Within HSE06, tetragonal Ag₂LaSi₂ [I4/mmm] is found to have a wavenumber of the lowest-lying optical phonon at the Brillouin zone centre (negative if imaginary) of 100.1 cm^-1.

cubic MgCa₂Ba [Fm3̄m] was studied in rev-vdW-DF2, where its atomic volume equals 39 Å3/atom.

monoclinic GaIn₂YN₄ [Pm] was studied in r2SCAN, where its reciprocal of the direction-averaged inverse hole effective mass equals 1.915 mₑ.

tetragonal HfTi₃CN₃ [P4mm] was studied in HISS, where its DOS near EF (about ±0.2 eV) equals 0.281 states/eV per atom.

Within vdW-DF3-opt2, Bi2O2Se [Immm] is found to have a wavenumber of the lowest-lying optical phonon at the Brillouin zone centre (negative if imaginary) of -56.53 cm^-1.

monoclinic Bi₂CdCaS₄Br₂ [C2/m] was studied in PBEsol, where its vL (polycrystal) equals 3.374 km/s, its transverse wave speed cT in a polycrystalline solid equals 1.808 km/s and its θD from elastic constants equals 204.4 K.

rhombohedral AlSc₅Sb₆ [R3] was studied in MACE-MPA-0 (machine-learned potential), where its C44 equals 13.20 GPa, its Poisson's ratio from the Hill-averaged bulk and shear moduli equals 0.386, its vL (polycrystal) equals 3.956 km/s, its transverse wave speed cT in a polycrystalline solid equals 1.704 km/s and its θD from elastic constants equals 181.3 K.

Zn5S4Te [I-4m2] was studied in SevenNet-0 (machine-learned potential), where its E_f equals -0.7 eV per atom.

Within r2SCAN+SOC, L12 FePd3 [Pm-3m] (at 10 GPa) is found to have a DOS near EF (about ±0.2 eV) of 0.628 states/eV per atom, a largest on-site spin moment of 3.463 μ_B and a largest absolute orbital contribution to an atom's magnetic moment of 0.057 μ_B. In the lab, FePd3 (ordered AuCu3 type, Pm-3m) at ambient pressure shows an ordered moment of 2.73 μB (for Fe).

Zr2Te3SeCl4 [Cm] (+3% shear strain between [100] and [010]) was studied in PBEsol (remark: doubtful: it relaxed to a cell whose proportions differ from the given one's by over 8%), where its wavenumber of the lowest-lying optical phonon at the Brillouin zone centre (negative if imaginary) equals 57.19 cm^-1.

Within PBEsol, monoclinic BiLaK₂Te₄ [P2/m] is found to have an E_f of -1.0 eV per atom.

Within BEEF-vdW, rhombohedral TaAgCl₆ [R3̄] ((0001) biaxial strain, ε = +1.5%) (remark: without LO-TO splitting) is found to have a highest phonon wavenumber at q = 0 (without LO–TO splitting) of 356 cm^-1.

rhombohedral MgSr₄Se₅ [R3̄m] was studied in PET-OMAD-S (machine-learned potential), where its Hill-averaged shear modulus GH equals 26.15 GPa, its VRH-averaged elastic modulus E equals 66.02 GPa, its C11 equals 76.25 GPa, its C12 equals 29.25 GPa, its C13 equals 32.51 GPa and its C33 equals 75.77 GPa.

Within PBEsol, tetragonal tin dioxide [I4̄] is found to have a calculated direct band gap of 2.260 eV. When SnO2 (tetragonal, P42/mnm) is measured, the band gap is 3.6 eV.

Ir2Ni [P-3m1] was studied in PBEsol, where its magnetic moment equals 0.0 Bohr magnetons per atom.

Within MACE-MPA-0 (machine-learned potential), LaYCu2O6 [R32] is found to have an atomic volume of 11 Å3/atom.